Within HSE06, Sr2CeZnS5 (Cmc21) is found to have a calculated minimum direct band gap of 2.05 eV, a calculated fundamental gap including spin–orbit effects of 1.72 eV and a calculated smallest same-k valence-to-conduction gap with SOC of 1.95 eV.
Within r2SCAN, BaScMg$_{4}$ (F-43m, no. 216) is found to have a density of states at the Fermi energy of 0.68 per eV per atom.
Within r2SCAN, Lu (P63/mmc) is found to have a shear modulus G of 36.5 GPa, a Young's modulus of 87.5 GPa, a Poisson's ratio (μ) of 0.20, a theoretical density of 9.92 g/cm³, a bulk modulus of elasticity of 48.4 GPa and a universal anisotropy index A^U of 0.07. Experimentally, Lu (P63/mmc) has a shear modulus of 27.1 GPa (hcp, 300 K), a Young's modulus of 68.6 GPa (CRC handbook value), a Poisson's ratio of 0.261 (hcp), a density of 9.84 g/cm³ (hexagonal, 298 K) and a bulk modulus of 47.6 GPa (CRC handbook value).
Within r2SCAN, Ti$_{2}$Ni$_{3}$Pd$_{3}$ (Pmmm, no. 47) is found to have an average volume per atom of 13.1 Å3/atom.
Within r2SCAN+rVV10, CaIn$_{2}$Sb$_{2}$ (R-3m, no. 166) is found to have an elastic constant C$_{11}$ of 83.0 GPa, an elastic constant C$_{12}$ of 24.3 GPa, an elastic constant C$_{13}$ of 27.3 GPa, an elastic constant C$_{33}$ of 70.5 GPa, an elastic constant C$_{44}$ of 23.0 GPa and an elastic constant C$_{14}$ of 9.1 GPa.
HfTaPd$_{6}$ (P6$_{3}$/mmc, no. 194) was studied in r2SCAN, where its PDOS(E$_{F}$) of hafnium 5d orbitals per eV per atom of Hf equals 0.17, its PDOS(E$_{F}$) of tantalum 5d orbitals per eV per atom of Ta equals 1.17 and its PDOS(E$_{F}$) of palladium 4d orbitals per eV per atom of Pd equals 0.10.
SrAcCoO$_{4}$ (Ama2, no. 40) was studied in HSE06, where its calculated bandgap equals 0.00 eV.
Within r2SCAN shifted to the HSE06 gap, Tl(BF$_{4}$)F (P-1, no. 2) is found to have a long-wavelength refractive index of 1.52, an ε$_{∞}$ of 2.31, an index of refraction at 589 nm of 1.54, a long-wavelength birefringence of 0.098, a Δn at 589 nm of 0.114 and an Abbe number V$_{d}$ of 32.